First-principles data

DFT (PBEsol) predicts that MgZnSi2N4 (P2_1) (under uniaxial strain of -0.8% in the [100] direction) has an average volume per atom of 10.4 A^3/atom.

PBE+rVV10L predicts that Pb2SSe (Pmmn) (at 1.5 GPa) (remark: doubtful: it includes the strain energy of another functional's geometry) has an enthalpy relative to the P4/nmm phase of -1.29 meV/atom.

r2SCAN meta-GGA predicts that ZrNbB4 (P6/mmm) has a bulk modulus B0 of 268 GPa.

DFT (PBE) gives B1 aluminum nitride an average volume per atom of 8.4 A^3/atom. Experiment gives AlN (P63mc) a volume of 10.43 Å³/atom (diffraction).